First-principles data

formula  symmetry  case  measured  method  remark  result
Co3NiSi8  Pmmm  neutral Si-site vacancy (next to 3 Co, 1 Ni and 6 Si), periodic cell with 24 atoms  -  r2SCAN meta-GGA  -  density of electronic states g(E) within roughly 0.4 eV on either side of the Fermi level 0.310 states/eV per atom
TiCoNi2Al2  Amm2  (010) surface, slab thickness = 8.1 Å  -  PET-OMat-S (machine-learned potential)  -  surface formation energy 1.68 J m⁻²
CoPtAl2  Pmc21  (010) surface, slab thickness = 5.2 Å  -  DFT (PBE)  -  density of electronic states g(E) within roughly 0.2 eV on either side of the Fermi level 0.635 states/eV per atom
YMn6Sn3SiGe2  P-6m2  -  -  PW91  -  net spin moment 0.92 μB per atom
ScCuOS  Pmm2  Cu-site Zn, 12.5% Zn-doped  -  DFT (PBE)  -  cell parameter a 3.745 Å; unit cell dimension b 4.081 Å; cell parameter along the c axis 3.964 Å; mean dopant–neighbour distance over the 4 closest atoms 2.167 Å; relative change in volume per atom 0.534 %
GaAl3P3As  R3m  (11-20) surface, slab thickness = 9.7 Å  -  DFT-LDA  -  electron affinity χ 4.84 eV
alpha-SnO  P4/nmm  sheet, 4 layers  -  PBE+D3(BJ)  -  cleaving energy 0.58 J m⁻²
Al3InSe4  P1  -  -  DFT-LDA  doubtful: it includes the strain energy of another functional's geometry  excess enthalpy over a mechanical mixture of C2/m InSe and C2/m AlSe 0.187 meV atom⁻¹
zinc blende InP  -  -  band gap 1.3 eV (sphalerite)  PBE0@PBE  -  theoretical bandgap 1.69 eV
CoNi3Si8  C2/m  neutral Si-site vacancy (site 1 of 4), periodic cell with 36 atoms  -  DFT-LDA  -  density of electronic states g(E) within roughly 0.4 eV on either side of the Fermi level 0.262 states/eV per atom
diamond-cubic Ge  Fd-3m  -  volume 22.63 Å³/atom (diffraction)  DFT-LDA  -  V/N 22.3 Å³ per atom
SiC  P3m1  C-site N (site 5 of 5), substitution level 1/20  -  PET-OMat-S (machine-learned potential)  -  substitution energy E_sub -1.10 eV
BN  P-6m2  nanosheet, N = 4 layers  -  revPBE  doubtful: it includes the strain energy of another functional's geometry  cleaving energy -0.24 J m⁻²
WMoTe4  Cm  nanosheet, 1L nanosheet  -  HSE06@PBE  -  ionization potential 4.86 eV
orthorhombic CoP  -  (100) surface, slab thickness = 5.0 Å  -  r2SCAN meta-GGA  -  density of electronic states g(E) within roughly 0.2 eV on either side of the Fermi level 0.766 states/eV per atom
CeMn2Ge2  I4/mmm  neutral Ce vacancy, 25-atom cell, from the pure elements  -  PET-OMat-S (machine-learned potential)  -  E_f 3.59 eV
Al3P2As  -  film, in (100) orientation,, roughly 8 Å in thickness, a {110} face of the cubic parent, outermost arsenic substituted with antimony  -  HSE06 hybrid DFT  -  theoretical bandgap 1.92 eV
HfZrO4  P21/m  neutral O-site vacancy (site 2 of 4), periodic cell with 24 atoms  -  DFT (PBE)  -  theoretical largest Eg near the Fermi energy 2.562 eV; theoretical energy gap between occupied and unoccupied states 1.170 eV
LaY3O6  P3m1  -  -  HSE06+D3(BJ)  -  theoretical bandgap 5.59 eV
AsPI6  R3  -  -  GW (G0W0 from PBE)  -  theoretical bandgap 2.65 eV
TiHfCN  R3m  neutral Hf-site vacancy, 28-atom supercell, referenced to the pure elements  -  PET-MAD-S 1.6 (machine-learned potential)  -  E_f 5.49 eV
InAuPdSn  P3m1  (11-20) surface, slab thickness = 8.4 Å  -  DFT (PBE)  doubtful: it includes the strain energy of another functional's geometry  surface formation energy 0.76 J m⁻²
HfZr2S6  C2/m  nanosheet, N = 2 layers  -  HSE06@PBE  -  electron affinity χ 4.90 eV
Mg2Hg2ZnTe5  Cm  -  -  PET-OMat-S (machine-learned potential)  -  lowest q = 0 optical phonon frequency ν_opt (minus sign if imaginary) 23.15 cm⁻¹
TiSnS2TeSe  -  nanosheet  -  PW91  doubtful: it includes the strain energy of another functional's geometry  enthalpy of mixing from the two-dimensional end members TiSnS2Se2 and TiSnS2Te2 of the same structure type -0.575 meV atom⁻¹
AgInBr4  P21/c  -  -  PET-OMat-S+D3(BJ) (machine-learned potential)  -  formation enthalpy -0.88 eV/atom
CsK3Br4  Im-3m  Br-site Se, 25% Se-doped  -  DFT (PBE)  -  cell parameter a 8.274 Å; mean dopant–neighbour distance over the 8 closest atoms 3.583 Å; relative change in volume per atom -0.641 %
Bi2Sb2Se3Te2S  Cm  -  -  HSE06 hybrid DFT  doubtful: it includes the strain energy of another functional's geometry  excess enthalpy over a mechanical mixture of Cm Bi2Sb2Se3Te3 and Cm Bi2Sb2Se3S3 18.46 meV atom⁻¹
InCu3O2  R-3m  (0001) surface, slab thickness = 13.0 Å  -  DFT (PBEsol)  -  mean nearest-neighbour distance 1.931 Å; distance between the top and bottom atomic planes of the slab 10.60 Å; shortest nearest-neighbor distance 1.821 Å
Ga2Te3  Cc  (010) surface, slab thickness = 6.4 Å  -  PBE+D3  doubtful: it includes the strain energy of another functional's geometry  surface formation energy 0.44 J m⁻²
PbSiC2  R3m  (11-20) surface, slab thickness = 3.4 Å  -  DFT (PBEsol)  -  theoretical lowest direct bandgap 0.615 eV
ilmenite KSbO3  -  -  volume 15.11 Å³/atom (diffraction)  DFT (PBEsol)  -  V/N 15.5 Å³ per atom